Relaxed structures from a DFT study of Co on C's site in Si2CN4 (Aea2)

They can include metastable forms and reference structures, such as a clean host or a free molecule. Learned potentials proposed many of the starting structures, and made any amorphous part.

A periodic cell (C11CoN48Si24, charge -3, net moment 2 μB), relaxed in DD-RSH-CAM with forces of up to 0.26 eV/Å left:
84
Lattice="10.9346 0 0 5.4673 -6.963 -7.2743 5.4673 6.963 -7.2743" pbc="T T T"
C 16.411 -0.025 -14.351
Co 10.605 0.203 -13.4
C 19.584 -0.011 -12.169
N 19.104 1.141 -11.969
N 19.217 -1.196 -11.867
N 13.946 -1.205 -11.793
C 13.736 -0.021 -11.773
N 13.567 1.15 -11.676
Si 14.158 4.02 -9.784
Si 13.13 -4.221 -9.714
Si 7.684 -4.116 -9.658
Si 15.864 -2.89 -9.678
Si 10.428 -2.823 -9.743
Si 11.41 2.845 -9.709
Si 16.9 2.755 -9.71
Si 8.671 4.16 -9.694
N 10.886 -1.197 -9.584
C 10.956 -0.005 -9.569
N 16.171 -1.242 -9.46
C 16.444 -0.079 -9.493
N 16.716 1.077 -9.467
N 11.045 1.183 -9.519
N 11.631 -3.799 -8.952
N 8.927 -3.134 -8.951
N 15.613 3.591 -8.972
N 17.103 -3.786 -8.885
N 14.354 -3.274 -8.944
N 7.45 3.224 -8.938
N 12.894 3.191 -8.927
N 10.167 3.752 -8.913
Si 11.479 -4.167 -7.276
Si 14.153 -2.831 -7.293
Si 8.857 -2.627 -7.296
N 8.929 -0.932 -7.273
Si 13.084 2.797 -7.272
Si 7.614 2.879 -7.264
Si 10.366 4.128 -7.25
Si 15.81 4.184 -7.306
N 13.631 -1.229 -7.182
C 13.501 -0.046 -7.159
C 8.471 0.161 -7.17
N 16.115 5.739 -7.206
N 11.117 -5.811 -7.072
Si 6.11 -3.903 -7.143
N 13.347 1.129 -7.106
N 10.762 5.76 -7.055
N 8.051 1.263 -7.036
N 12.977 -3.811 -6.525
N 7.53 -3.197 -6.484
N 10.283 -3.21 -6.528
N 15.656 -3.017 -6.523
N 6.11 3.124 -6.536
N 11.571 3.152 -6.496
N 14.318 3.641 -6.495
N 8.857 3.809 -6.496
N 6.29 -5.232 -6.175
Si 7.409 -4.323 -5.08
Si 13.164 -4.255 -4.855
Si 5.975 2.822 -4.877
Si 14.174 4.175 -4.87
Si 10.349 -2.938 -4.826
Si 4.866 -2.773 -4.82
Si 11.471 2.749 -4.821
Si 8.726 4.133 -4.815
N 10.735 -1.265 -4.597
C 10.941 -0.093 -4.625
C 5.399 0.031 -4.581
N 11.152 1.089 -4.624
N 5.67 1.188 -4.566
N 5.119 -1.122 -4.539
N 8.843 -3.335 -4.151
N 11.624 -3.872 -4.112
N 3.358 -3.171 -4.085
N 7.485 3.18 -4.096
N 12.96 3.171 -4.061
N 4.751 3.734 -4.104
N 10.22 3.665 -4.066
N 6.115 -3.647 -4.041
N 8.329 -1.26 -2.347
C 8.176 -0.087 -2.296
N 2.917 -1.152 -2.179
C 2.746 0.027 -2.175
N 8 1.103 -2.229
N 2.611 1.212 -2.15

A periodic cell (C11CoN48Si24, charge -4, net moment 3 μB), relaxed in DD-RSH-CAM with forces of up to 0.18 eV/Å left:
84
Lattice="10.9346 0 0 5.4673 -6.963 -7.2743 5.4673 6.963 -7.2743" pbc="T T T"
C 16.403 0.029 -14.392
Co 11.166 -0.139 -12.943
C 13.32 0.044 -11.957
N 13.941 -1.063 -11.932
N 13.663 1.26 -11.886
C 18.998 -0.008 -11.795
N 18.834 1.184 -11.786
N 19.11 -1.187 -11.734
C 10.985 -0.004 -10.075
Si 7.721 -4.05 -9.765
Si 11.437 2.765 -9.776
Si 13.183 -4.116 -9.704
Si 10.46 -2.767 -9.742
Si 15.929 -2.792 -9.686
Si 16.924 2.887 -9.666
Si 14.179 4.146 -9.662
Si 8.744 4.187 -9.717
N 10.805 -1.15 -9.58
N 11.039 1.173 -9.621
C 16.383 0.06 -9.472
N 16.182 -1.112 -9.444
N 16.585 1.24 -9.437
N 17.175 -3.692 -8.95
N 12.941 3.159 -8.969
N 10.237 3.775 -8.965
N 11.693 -3.725 -8.928
N 8.969 -3.175 -8.942
N 14.422 -3.211 -8.937
N 7.509 3.258 -8.942
N 15.703 3.826 -8.889
Si 11.498 -4.115 -7.273
Si 14.245 -2.867 -7.264
Si 8.792 -2.779 -7.29
N 12.978 0.959 -7.268
Si 13.008 2.649 -7.322
Si 7.714 2.853 -7.28
Si 10.397 4.166 -7.301
Si 6.04 -4.225 -7.247
C 13.382 -0.151 -7.179
N 11.106 -5.755 -7.085
N 8.53 -1.109 -7.095
C 8.369 0.065 -7.141
N 8.211 1.246 -7.136
Si 15.747 3.972 -7.139
N 10.778 5.813 -7.135
N 13.757 -1.271 -7.043
N 5.692 -5.736 -6.937
N 13.011 -3.824 -6.501
N 7.557 -3.622 -6.511
N 10.296 -3.154 -6.498
N 15.758 -3.072 -6.543
N 6.205 3.072 -6.531
N 11.587 3.222 -6.526
N 14.327 3.228 -6.506
N 8.896 3.848 -6.524
N 15.536 5.279 -6.152
Si 14.438 4.314 -5.088
Si 7.696 -4.133 -4.879
Si 4.947 -2.789 -4.879
Si 13.135 -4.154 -4.819
Si 10.407 -2.757 -4.825
Si 6.067 2.805 -4.832
Si 11.53 2.922 -4.828
Si 8.746 4.289 -4.842
N 5.155 -1.13 -4.564
N 10.764 -1.107 -4.628
C 5.524 0.001 -4.6
C 10.948 0.078 -4.641
N 5.902 1.129 -4.585
N 11.127 1.253 -4.616
N 6.2 -3.656 -4.116
N 11.642 -3.687 -4.06
N 3.442 -3.2 -4.102
N 8.913 -3.129 -4.067
N 7.566 3.24 -4.091
N 13.027 3.287 -4.135
N 4.789 3.618 -4.056
N 10.264 3.841 -4.091
C 2.764 0.055 -2.28
N 2.624 1.231 -2.309
N 8.325 -1.175 -2.154
N 2.921 -1.137 -2.232
C 8.192 0.01 -2.197
N 8.026 1.19 -2.224

A periodic cell (C11CoN48Si24, charge -4, net moment 3 μB), relaxed in DD-RSH-CAM:
84
Lattice="10.9346 0 0 5.4673 -6.963 -7.2743 5.4673 6.963 -7.2743" pbc="T T T"
C 16.401 0.028 -14.38
Co 11.177 -0.105 -12.966
C 13.257 0.035 -12.064
N 13.859 -1.08 -11.938
N 13.632 1.241 -11.878
C 19.016 0.002 -11.797
N 18.85 1.193 -11.792
N 19.136 -1.176 -11.732
C 10.981 -0.004 -9.996
Si 7.719 -4.044 -9.77
Si 11.438 2.766 -9.764
Si 13.183 -4.124 -9.702
Si 10.461 -2.773 -9.732
Si 15.923 -2.785 -9.693
Si 16.926 2.89 -9.669
Si 14.181 4.137 -9.662
Si 8.744 4.194 -9.714
N 11.026 1.179 -9.566
N 10.802 -1.159 -9.531
C 16.379 0.064 -9.478
N 16.175 -1.107 -9.448
N 16.589 1.242 -9.444
N 17.174 -3.679 -8.957
N 12.943 3.157 -8.965
N 10.24 3.787 -8.967
N 11.691 -3.736 -8.927
N 8.969 -3.179 -8.939
N 14.42 -3.213 -8.939
N 7.509 3.261 -8.944
N 15.707 3.825 -8.889
Si 6.054 -4.224 -7.259
Si 11.498 -4.117 -7.271
Si 14.248 -2.869 -7.265
Si 8.788 -2.778 -7.289
N 13.002 0.963 -7.257
Si 13.013 2.655 -7.318
Si 7.713 2.849 -7.283
Si 10.395 4.163 -7.3
C 13.404 -0.147 -7.168
N 11.106 -5.756 -7.072
N 8.531 -1.11 -7.094
C 8.367 0.063 -7.143
N 8.208 1.243 -7.142
Si 15.758 3.978 -7.14
N 10.775 5.812 -7.121
N 5.752 -5.755 -6.995
N 13.782 -1.267 -7.033
N 13.009 -3.818 -6.5
N 7.555 -3.615 -6.506
N 10.294 -3.155 -6.498
N 15.757 -3.096 -6.541
N 6.204 3.063 -6.534
N 11.588 3.22 -6.528
N 14.33 3.248 -6.507
N 8.895 3.84 -6.526
N 4.635 5.28 -6.146
Si 14.454 4.325 -5.091
Si 7.691 -4.147 -4.88
Si 4.948 -2.799 -4.88
Si 13.137 -4.144 -4.819
Si 10.402 -2.754 -4.827
Si 6.067 2.802 -4.834
Si 11.527 2.93 -4.828
Si 8.727 4.289 -4.847
N 5.176 -1.143 -4.573
N 10.752 -1.101 -4.627
C 5.525 -0.005 -4.604
C 10.942 0.083 -4.638
N 5.881 1.128 -4.585
N 11.127 1.257 -4.613
N 6.189 -3.678 -4.115
N 11.642 -3.682 -4.063
N 3.442 -3.194 -4.099
N 8.911 -3.14 -4.068
N 7.567 3.222 -4.089
N 13.026 3.298 -4.138
N 4.796 3.626 -4.053
N 10.256 3.854 -4.098
C 2.761 0.061 -2.288
N 2.621 1.236 -2.323
N 8.327 -1.183 -2.155
N 2.92 -1.131 -2.236
C 8.194 0.002 -2.194
N 8.028 1.181 -2.215

A periodic cell (C11CoN48Si24, charge -5, net moment 2 μB), relaxed in DD-RSH-CAM with forces of up to 0.11 eV/Å left:
84
Lattice="10.9346 0 0 5.4673 -6.963 -7.2743 5.4673 6.963 -7.2743" pbc="T T T"
C 16.402 0.027 -14.409
Co 11.187 -0.057 -12.584
C 13.331 0.056 -12.051
N 13.972 -1.046 -11.93
N 13.703 1.269 -11.878
N 19.063 -1.202 -11.806
C 18.968 -0.02 -11.836
N 18.788 1.168 -11.804
C 10.94 -0.007 -10.329
Si 7.715 -4.067 -9.753
Si 10.452 -2.718 -9.763
Si 11.428 2.702 -9.794
Si 13.168 -4.099 -9.707
Si 15.932 -2.811 -9.677
N 11.034 1.136 -9.659
Si 16.916 2.884 -9.661
Si 14.17 4.144 -9.663
Si 8.751 4.16 -9.716
N 10.768 -1.125 -9.637
C 16.389 0.048 -9.466
N 16.223 -1.131 -9.427
N 16.563 1.233 -9.437
N 12.937 3.157 -8.972
N 10.239 3.758 -8.97
N 11.681 -3.719 -8.936
N 17.156 -3.742 -8.932
N 8.962 -3.183 -8.943
N 14.416 -3.207 -8.937
N 7.506 3.243 -8.944
N 15.706 3.843 -8.889
Si 11.492 -4.109 -7.287
Si 14.24 -2.86 -7.264
Si 8.791 -2.777 -7.299
Si 13.013 2.681 -7.325
Si 7.716 2.847 -7.28
Si 10.394 4.154 -7.314
Si 6.042 -4.255 -7.203
C 13.405 -0.132 -7.158
N 13.052 0.995 -7.207
N 10.782 5.81 -7.159
N 11.102 -5.756 -7.098
N 8.534 -1.109 -7.082
C 8.381 0.065 -7.139
N 8.221 1.246 -7.134
Si 15.779 4.03 -7.131
N 13.743 -1.268 -7.048
N 5.716 -5.734 -6.739
N 13.004 -3.821 -6.503
N 7.56 -3.609 -6.514
N 10.293 -3.159 -6.498
N 15.753 -3.065 -6.548
N 6.203 3.053 -6.541
N 11.585 3.224 -6.523
N 14.321 3.319 -6.531
N 8.895 3.848 -6.524
N 4.704 5.303 -6.099
Si 14.491 4.35 -5.103
Si 7.691 -4.142 -4.887
Si 4.947 -2.796 -4.881
Si 13.128 -4.162 -4.822
Si 10.402 -2.765 -4.827
Si 6.066 2.801 -4.837
Si 11.526 2.92 -4.823
Si 8.744 4.309 -4.841
C 10.939 0.071 -4.651
N 5.109 -1.121 -4.574
N 10.776 -1.116 -4.634
C 5.521 -0.004 -4.608
N 5.94 1.111 -4.594
N 11.098 1.248 -4.628
N 11.637 -3.694 -4.058
N 6.212 -3.625 -4.115
N 3.441 -3.22 -4.105
N 8.911 -3.121 -4.067
N 7.563 3.25 -4.095
N 13.014 3.259 -4.119
N 4.772 3.571 -4.059
N 10.259 3.836 -4.084
C 2.761 0.03 -2.274
N 2.618 1.206 -2.291
N 2.917 -1.162 -2.238
N 8.32 -1.166 -2.156
C 8.189 0.019 -2.202
N 8.032 1.201 -2.231

A periodic cell (C11CoN48Si24, charge +3, net moment 2 μB), relaxed in DD-RSH-CAM with forces of up to 0.12 eV/Å left:
84
Lattice="10.9346 0 0 5.4673 -6.963 -7.2743 5.4673 6.963 -7.2743" pbc="T T T"
C 16.383 0.016 -14.338
Co 10.595 -0.135 -12.889
N 19.783 -1.018 -12.154
C 19.192 0.061 -11.993
N 13.35 1.164 -11.981
N 13.807 -1.178 -11.9
C 13.623 -0.003 -11.949
N 18.819 1.164 -11.876
Si 13.151 -4.182 -9.697
Si 7.694 -4.108 -9.703
Si 10.446 -2.823 -9.712
Si 15.85 -2.82 -9.694
Si 11.423 2.835 -9.714
Si 16.959 2.769 -9.728
Si 14.184 4.12 -9.687
Si 8.703 4.168 -9.702
N 16.699 1.123 -9.589
N 10.776 -1.175 -9.547
N 16.189 -1.197 -9.467
C 10.93 0.007 -9.529
C 16.437 -0.036 -9.541
N 11.073 1.19 -9.534
N 8.934 -3.186 -8.955
N 12.927 3.207 -8.956
N 15.673 3.612 -8.967
N 10.207 3.787 -8.952
N 11.653 -3.774 -8.948
N 17.107 -3.754 -8.942
N 14.369 -3.227 -8.938
N 7.488 3.208 -8.944
Si 11.482 -4.163 -7.288
Si 6.03 -3.928 -7.266
Si 8.783 -2.789 -7.294
Si 14.166 -2.79 -7.295
Si 7.718 2.774 -7.296
Si 13.068 2.796 -7.3
Si 15.859 3.803 -7.31
Si 10.366 4.188 -7.293
N 13.756 -1.18 -7.075
C 8.323 0.005 -7.095
C 13.561 -0.008 -7.087
N 8.208 1.186 -7.117
N 11.125 -5.775 -7.024
N 8.468 -1.173 -7.017
N 13.335 1.161 -7.039
N 10.714 5.807 -7.042
N 5.459 5.446 -6.92
N 5.514 -5.524 -6.666
N 12.989 -3.787 -6.528
N 7.53 -3.695 -6.523
N 10.268 -3.192 -6.526
N 15.691 -3.083 -6.517
N 6.183 2.994 -6.515
N 11.602 3.245 -6.523
N 14.357 3.672 -6.53
N 8.87 3.793 -6.527
Si 7.643 -4.126 -4.862
Si 13.11 -4.091 -4.864
Si 10.365 -2.879 -4.867
Si 11.495 2.971 -4.864
Si 8.711 4.145 -4.86
Si 14.274 4.152 -4.888
Si 4.91 -2.782 -4.822
Si 6.034 2.741 -4.815
N 10.695 -1.124 -4.606
C 10.946 0.046 -4.615
N 11.213 1.216 -4.558
N 5.246 -1.181 -4.524
C 5.451 -0.011 -4.526
N 5.65 1.159 -4.468
N 6.136 -3.767 -4.118
N 11.629 -3.706 -4.099
N 3.416 -3.221 -4.092
N 8.878 -3.189 -4.099
N 7.526 3.176 -4.09
N 12.973 3.359 -4.087
N 4.821 3.773 -4.124
N 10.214 3.754 -4.089
C 2.705 0.024 -2.292
N 2.524 1.205 -2.325
N 2.855 -1.157 -2.236
C 8.268 -0.027 -2.194
N 8.03 1.138 -2.212
N 8.546 -1.191 -2.131

A periodic cell (C11CoN48Si24, charge +3, net moment 2 μB), relaxed in DD-RSH-CAM:
84
Lattice="10.9346 0 0 5.4673 -6.963 -7.2743 5.4673 6.963 -7.2743" pbc="T T T"
C 16.382 0.017 -14.34
Co 10.667 -0.172 -12.82
N 19.8 -1.015 -12.146
C 13.619 -0.003 -11.95
C 19.208 0.064 -11.999
N 13.322 1.158 -11.992
N 13.818 -1.175 -11.895
N 18.823 1.163 -11.888
Si 13.151 -4.179 -9.701
Si 7.692 -4.107 -9.703
Si 10.443 -2.824 -9.713
Si 15.849 -2.819 -9.694
Si 11.423 2.838 -9.716
Si 16.959 2.771 -9.726
Si 14.184 4.121 -9.684
Si 8.703 4.17 -9.704
N 10.782 -1.175 -9.555
N 16.693 1.126 -9.585
N 16.195 -1.197 -9.479
C 10.929 0.009 -9.536
C 16.438 -0.033 -9.546
N 11.067 1.192 -9.546
N 11.65 -3.775 -8.951
N 8.931 -3.185 -8.956
N 12.928 3.203 -8.955
N 15.673 3.615 -8.963
N 10.208 3.789 -8.955
N 17.104 -3.754 -8.944
N 14.367 -3.224 -8.941
N 7.488 3.211 -8.944
Si 11.48 -4.161 -7.291
Si 6.025 -3.924 -7.266
Si 8.781 -2.791 -7.293
Si 14.165 -2.787 -7.299
Si 7.719 2.776 -7.298
Si 13.068 2.797 -7.298
Si 15.856 3.804 -7.306
Si 10.364 4.189 -7.295
N 13.745 -1.179 -7.081
C 8.322 0.005 -7.097
C 13.554 -0.007 -7.088
N 8.201 1.185 -7.117
N 11.122 -5.774 -7.027
N 8.473 -1.173 -7.02
N 13.332 1.163 -7.036
N 10.713 5.808 -7.043
N 5.468 5.439 -6.9
N 5.54 -5.539 -6.648
N 12.987 -3.783 -6.531
N 7.529 -3.7 -6.522
N 10.266 -3.193 -6.523
N 15.686 -3.078 -6.52
N 6.182 2.988 -6.518
N 11.6 3.247 -6.524
N 14.354 3.675 -6.526
N 8.868 3.797 -6.527
Si 7.639 -4.122 -4.861
Si 13.112 -4.093 -4.868
Si 10.366 -2.882 -4.865
Si 11.493 2.969 -4.865
Si 8.709 4.142 -4.86
Si 14.272 4.158 -4.885
Si 4.908 -2.778 -4.828
Si 6.03 2.742 -4.817
N 10.69 -1.126 -4.603
C 10.946 0.044 -4.616
N 11.216 1.213 -4.562
N 5.235 -1.176 -4.52
C 5.446 -0.008 -4.522
N 5.651 1.161 -4.464
N 6.134 -3.761 -4.118
N 11.631 -3.711 -4.099
N 3.415 -3.22 -4.094
N 8.883 -3.203 -4.093
N 7.522 3.174 -4.093
N 12.971 3.358 -4.089
N 4.82 3.776 -4.126
N 10.213 3.755 -4.092
C 2.704 0.025 -2.292
N 2.52 1.206 -2.319
N 2.858 -1.155 -2.242
C 8.265 -0.024 -2.2
N 8.038 1.144 -2.21
N 8.532 -1.19 -2.144

A periodic cell (C11CoN48Si24, charge -1, net moment 4 μB), relaxed in DD-RSH-CAM with forces of up to 0.18 eV/Å left:
84
Lattice="10.9346 0 0 5.4673 -6.963 -7.2743 5.4673 6.963 -7.2743" pbc="T T T"
C 16.388 0.01 -14.357
Co 10.575 -0.118 -13.64
N 19.635 -1.092 -12.157
C 19.183 0.018 -11.993
N 13.911 -1.138 -11.869
C 13.678 0.031 -11.914
N 18.813 1.136 -11.851
N 13.446 1.201 -11.905
Si 13.166 -4.152 -9.688
Si 7.667 -4.111 -9.688
Si 10.427 -2.836 -9.71
Si 15.876 -2.828 -9.689
Si 11.439 2.848 -9.717
Si 16.932 2.795 -9.707
Si 14.209 4.122 -9.682
Si 8.694 4.152 -9.693
C 10.925 0.008 -9.558
N 10.742 -1.172 -9.548
N 16.198 -1.187 -9.494
C 16.426 -0.021 -9.536
N 16.663 1.142 -9.547
N 11.101 1.188 -9.546
N 11.662 -3.754 -8.93
N 17.117 -3.72 -8.921
N 8.93 -3.208 -8.937
N 14.381 -3.205 -8.925
N 7.486 3.193 -8.932
N 12.931 3.223 -8.943
N 15.668 3.629 -8.937
N 10.202 3.766 -8.937
Si 11.484 -4.138 -7.267
Si 8.754 -2.823 -7.272
Si 14.186 -2.772 -7.268
Si 7.691 2.761 -7.27
Si 13.101 2.817 -7.284
Si 10.369 4.155 -7.274
Si 5.921 -4.038 -7.212
N 8.312 1.192 -7.157
Si 15.955 3.946 -7.25
N 11.133 -5.781 -7.062
N 8.461 -1.179 -7.075
N 13.589 -1.198 -7.137
C 8.37 0.005 -7.133
C 13.486 -0.014 -7.139
N 13.347 1.165 -7.108
N 10.715 5.8 -7.061
N 5.722 5.35 -6.898
N 5.257 -5.423 -6.725
N 12.997 -3.791 -6.507
N 7.498 -3.693 -6.516
N 10.255 -3.202 -6.503
N 15.725 -2.853 -6.53
N 6.149 2.794 -6.521
N 11.615 3.241 -6.511
N 14.384 3.639 -6.521
N 8.867 3.791 -6.508
Si 7.639 -4.112 -4.867
Si 14.27 4.128 -4.897
Si 13.121 -4.146 -4.84
Si 4.903 -2.753 -4.832
Si 10.394 -2.793 -4.839
Si 6.038 2.731 -4.82
Si 11.479 2.86 -4.843
Si 8.724 4.172 -4.84
N 10.731 -1.141 -4.643
C 10.966 0.03 -4.647
N 11.205 1.2 -4.619
N 5.161 -1.152 -4.374
C 5.46 -0.002 -4.388
N 5.755 1.148 -4.319
N 6.149 -3.702 -4.096
N 11.628 -3.733 -4.089
N 3.42 -3.236 -4.08
N 8.889 -3.188 -4.091
N 7.517 3.219 -4.075
N 12.97 3.318 -4.08
N 4.798 3.71 -4.095
N 10.231 3.765 -4.087
C 2.691 0.011 -2.261
N 2.53 1.193 -2.274
N 2.867 -1.17 -2.233
N 8.456 -1.182 -2.169
C 8.256 -0.006 -2.206
N 8.051 1.169 -2.206

A periodic cell (C11CoN48Si24, charge +1), relaxed in DD-RSH-CAM:
84
Lattice="10.9346 0 0 5.4673 -6.963 -7.2743 5.4673 6.963 -7.2743" pbc="T T T"
C 16.367 0.022 -14.328
Co 10.435 -0.127 -13.532
N 19.869 -0.946 -12.362
C 19.278 0.111 -12.085
N 13.85 -1.172 -11.867
C 13.666 0.006 -11.88
N 13.467 1.183 -11.854
N 18.807 1.161 -11.868
Si 13.147 -4.167 -9.675
Si 7.69 -4.1 -9.705
Si 10.424 -2.806 -9.683
Si 15.872 -2.847 -9.678
Si 11.427 2.844 -9.694
Si 16.943 2.772 -9.718
Si 14.187 4.132 -9.682
Si 8.695 4.17 -9.682
N 16.667 1.121 -9.554
N 10.735 -1.157 -9.498
C 10.906 0.024 -9.505
C 16.452 -0.049 -9.514
N 11.062 1.206 -9.487
N 16.253 -1.221 -9.439
N 11.646 -3.751 -8.924
N 17.103 -3.806 -8.912
N 8.918 -3.19 -8.925
N 14.375 -3.223 -8.918
N 7.485 3.196 -8.929
N 12.931 3.217 -8.937
N 15.672 3.622 -8.944
N 10.205 3.799 -8.931
Si 11.451 -4.135 -7.259
Si 8.738 -2.823 -7.257
Si 14.176 -2.802 -7.269
Si 7.715 2.765 -7.276
Si 13.071 2.792 -7.286
Si 15.863 3.827 -7.284
Si 10.374 4.174 -7.262
Si 5.986 -4.073 -7.225
N 13.776 -1.189 -7.05
C 8.258 -0.025 -7.079
C 13.581 -0.017 -7.099
N 8.194 1.163 -7.111
N 13.375 1.154 -7.11
N 11.084 -5.764 -7.034
N 8.328 -1.211 -7.009
N 10.721 5.808 -7.024
N 5.299 5.487 -6.883
N 5.314 -5.576 -6.596
N 7.512 -3.791 -6.507
N 12.97 -3.777 -6.506
N 10.243 -3.168 -6.497
N 15.693 -3.108 -6.503
N 6.181 2.988 -6.502
N 11.612 3.236 -6.504
N 14.365 3.634 -6.504
N 8.874 3.781 -6.501
Si 14.285 4.191 -4.892
Si 7.659 -4.142 -4.824
Si 13.093 -4.088 -4.838
Si 4.914 -2.799 -4.816
Si 10.381 -2.753 -4.835
Si 6.027 2.762 -4.798
Si 11.49 2.879 -4.833
Si 8.726 4.151 -4.829
N 10.708 -1.103 -4.625
C 10.997 0.056 -4.624
N 11.296 1.214 -4.585
N 5.207 -1.171 -4.539
C 5.442 -0.007 -4.529
N 5.67 1.159 -4.464
N 6.151 -3.738 -4.082
N 11.612 -3.713 -4.083
N 3.415 -3.225 -4.071
N 8.881 -3.17 -4.083
N 7.519 3.187 -4.067
N 12.973 3.424 -4.071
N 4.803 3.77 -4.089
N 10.228 3.759 -4.073
C 2.722 0.03 -2.297
N 2.597 1.217 -2.344
N 2.845 -1.156 -2.221
C 8.243 -0.016 -2.172
N 8.009 1.152 -2.175
N 8.487 -1.184 -2.112

A periodic cell (C11CoN48Si24, charge +1, net moment 2 μB), relaxed in DD-RSH-CAM with forces of up to 0.10 eV/Å left:
84
Lattice="10.9346 0 0 5.4673 -6.963 -7.2743 5.4673 6.963 -7.2743" pbc="T T T"
C 16.381 0.023 -14.339
Co 10.377 -0.087 -13.196
N 19.704 -1.054 -12.192
C 19.159 0.034 -11.984
N 13.824 -1.161 -11.883
C 13.661 0.022 -11.907
N 18.806 1.147 -11.852
N 13.463 1.197 -11.894
Si 13.159 -4.164 -9.679
Si 7.683 -4.105 -9.689
Si 10.435 -2.816 -9.698
Si 15.872 -2.826 -9.684
Si 11.43 2.847 -9.708
Si 16.948 2.783 -9.72
Si 14.182 4.136 -9.687
Si 8.702 4.17 -9.688
N 10.759 -1.164 -9.537
N 16.193 -1.186 -9.463
C 10.922 0.018 -9.53
C 16.43 -0.024 -9.513
N 16.681 1.14 -9.53
N 11.072 1.2 -9.524
N 11.655 -3.755 -8.931
N 17.123 -3.733 -8.927
N 8.933 -3.187 -8.942
N 14.379 -3.219 -8.925
N 7.484 3.213 -8.928
N 12.928 3.219 -8.941
N 15.667 3.626 -8.948
N 10.207 3.788 -8.933
Si 11.467 -4.135 -7.265
Si 8.76 -2.807 -7.275
Si 14.187 -2.805 -7.272
Si 7.723 2.779 -7.28
Si 13.059 2.784 -7.289
Si 15.85 3.802 -7.288
Si 10.376 4.179 -7.267
Si 5.996 -4.042 -7.242
N 8.414 -1.178 -7.056
N 13.732 -1.199 -7.069
C 8.303 0.002 -7.103
C 13.553 -0.026 -7.108
N 13.358 1.148 -7.11
N 8.206 1.189 -7.113
N 11.108 -5.766 -7.041
N 10.729 5.81 -7.037
N 5.489 5.396 -6.875
N 5.403 -5.541 -6.795
N 12.987 -3.794 -6.51
N 7.525 -3.721 -6.515
N 10.257 -3.173 -6.507
N 15.705 -3.057 -6.51
N 6.185 2.99 -6.497
N 11.603 3.233 -6.506
N 14.352 3.638 -6.508
N 8.871 3.8 -6.506
Si 7.658 -4.119 -4.852
Si 14.245 4.125 -4.87
Si 13.1 -4.098 -4.842
Si 4.913 -2.791 -4.828
Si 10.386 -2.768 -4.842
Si 6.034 2.753 -4.793
Si 11.466 2.86 -4.836
Si 8.727 4.166 -4.833
N 10.718 -1.126 -4.62
C 10.966 0.041 -4.626
N 11.22 1.207 -4.593
N 5.197 -1.168 -4.501
C 5.444 -0.009 -4.509
N 5.683 1.157 -4.457
N 6.152 -3.733 -4.094
N 11.616 -3.724 -4.089
N 3.42 -3.234 -4.074
N 8.884 -3.169 -4.086
N 7.523 3.196 -4.072
N 12.962 3.335 -4.072
N 4.801 3.759 -4.104
N 10.229 3.779 -4.081
C 2.712 0.027 -2.268
N 2.561 1.209 -2.278
N 2.86 -1.158 -2.224
C 8.256 -0.013 -2.171
N 8.015 1.152 -2.196
N 8.504 -1.182 -2.09

A periodic cell (C11CoN48Si24, charge +1, net moment 4 μB), relaxed in DD-RSH-CAM with forces of up to 0.11 eV/Å left:
84
Lattice="10.9346 0 0 5.4673 -6.963 -7.2743 5.4673 6.963 -7.2743" pbc="T T T"
C 16.388 0.018 -14.346
Co 10.369 -0.024 -13.123
N 19.693 -1.057 -12.18
C 19.151 0.033 -11.981
N 13.828 -1.165 -11.897
C 13.668 0.017 -11.916
N 13.477 1.194 -11.894
N 18.818 1.154 -11.861
Si 13.162 -4.161 -9.69
Si 7.686 -4.106 -9.7
Si 10.438 -2.82 -9.705
Si 15.879 -2.822 -9.693
Si 11.437 2.841 -9.712
Si 16.948 2.794 -9.724
Si 14.185 4.141 -9.692
Si 8.71 4.172 -9.696
N 10.769 -1.169 -9.549
N 16.209 -1.182 -9.482
C 10.928 0.014 -9.532
C 16.427 -0.014 -9.527
N 11.072 1.197 -9.519
N 16.656 1.155 -9.539
N 8.936 -3.188 -8.951
N 12.936 3.213 -8.951
N 11.658 -3.757 -8.938
N 17.13 -3.729 -8.94
N 14.382 -3.215 -8.936
N 7.492 3.21 -8.941
N 15.677 3.656 -8.949
N 10.215 3.788 -8.944
Si 5.998 -4.074 -7.262
Si 11.469 -4.138 -7.272
Si 8.758 -2.811 -7.282
Si 14.201 -2.811 -7.279
Si 7.726 2.782 -7.292
Si 13.071 2.782 -7.298
Si 15.858 3.836 -7.289
Si 10.387 4.172 -7.276
N 8.41 -1.18 -7.067
N 13.769 -1.199 -7.06
C 8.295 0.001 -7.111
C 13.578 -0.027 -7.105
N 13.376 1.146 -7.112
N 8.193 1.187 -7.119
N 11.103 -5.768 -7.045
N 10.749 5.802 -7.045
N 5.458 -5.615 -6.891
N 5.493 5.431 -6.843
N 12.989 -3.789 -6.517
N 7.525 -3.729 -6.524
N 10.26 -3.172 -6.515
N 15.71 -3.096 -6.512
N 6.188 3.005 -6.508
N 11.612 3.224 -6.515
N 14.358 3.649 -6.519
N 8.881 3.795 -6.516
Si 7.668 -4.126 -4.862
Si 10.383 -2.766 -4.85
Si 14.248 4.124 -4.877
Si 13.1 -4.091 -4.848
Si 4.926 -2.801 -4.837
Si 6.037 2.753 -4.805
Si 11.474 2.855 -4.844
Si 8.734 4.162 -4.843
N 10.705 -1.124 -4.629
C 10.964 0.041 -4.634
N 11.23 1.204 -4.598
N 5.231 -1.18 -4.519
C 5.458 -0.016 -4.532
N 5.679 1.154 -4.489
N 6.155 -3.758 -4.104
N 11.618 -3.717 -4.095
N 3.426 -3.23 -4.084
N 8.886 -3.171 -4.09
N 7.527 3.195 -4.084
N 12.968 3.332 -4.083
N 4.804 3.756 -4.112
N 10.235 3.775 -4.089
C 2.721 0.027 -2.274
N 2.573 1.21 -2.288
N 2.869 -1.158 -2.229
C 8.25 -0.009 -2.181
N 8.021 1.158 -2.203
N 8.482 -1.18 -2.104
